Simulation summary

[GGA-PBEsol] layered hexagonal ScN: atomic volume = 13.1 Å^3/atom [experiment: ScN (Fm-3m): volume 10.94 Å³/atom (diffraction)]
[GGA-PBE] hexagonal FeNiSeTe (P-6m2, hexagonal), 4/4 superlattice: atomic volume = 17.4 Å^3/atom
[optB88-vdW] hexagonal ZrC (P6_3/mmc, hexagonal): atomic volume = 13.2 Å^3/atom [experiment: ZrC (Fm-3m): volume 12.98 Å³/atom (298 K, diffraction)]
[GGA-PBE] hexagonal TaNbC2 (P-6m2, hexagonal): atomic volume = 13.2 Å^3/atom
[MACE-MPA-0 (machine-learned potential)] GaAlCO (P3m1): atomic volume = 12.4 Å^3/atom
[r2SCAN+D3(BJ)] orthorhombic GeS2 (Ibam, orthorhombic): atomic volume = 25.8 Å^3/atom [experiment: GeS2 (I-42d): volume 22.88 Å³/atom (diffraction)]
[PET-OMAD-S (machine-learned potential)] orthorhombic InAlAsSb (Pmm2, orthorhombic): atomic volume = 28.4 Å^3/atom
[GGA-PBEsol] trigonal CdHgZn2Te4 (P3m1, trigonal), 1/1 superlattice: atomic volume = 31.1 Å^3/atom
[PET-MAD-S 1.6 (machine-learned potential)] tetragonal CdMgZn2Se2S2 (P-42m, tetragonal), 2/2 superlattice: atomic volume = 23.3 Å^3/atom
[Stillinger-Weber (force field)] monoclinic ZnCdHg2S4 (Pm, monoclinic), 1/1 superlattice: atomic volume = 23.6 Å^3/atom
[DFT-LDA] tetragonal Li2SrTaNbO7 (I4mm, tetragonal), 1/1 superlattice: atomic volume = 11.5 Å^3/atom
[GGA-PBE] Ta2Nb2C2TeS (Pmm2), 1 + 1 superlattice: atomic volume = 15.0 Å^3/atom
[MACE-MPA-0 (machine-learned potential)] monoclinic GaSbSe3 (Cc, monoclinic): atomic volume = 30.0 Å^3/atom
[rev-vdW-DF2] tetragonal Pb2Sn2TeSSe2 (P4/mmm, tetragonal), 1/1 superlattice: atomic volume = 30.2 Å^3/atom
[GGA-PBEsol] orthorhombic Nb2AsP (Imm2, orthorhombic): atomic volume = 16.3 Å^3/atom
[GGA-PBE] TiSnO4 (Cmmm), 1 + 1 superlattice: atomic volume = 11.6 Å^3/atom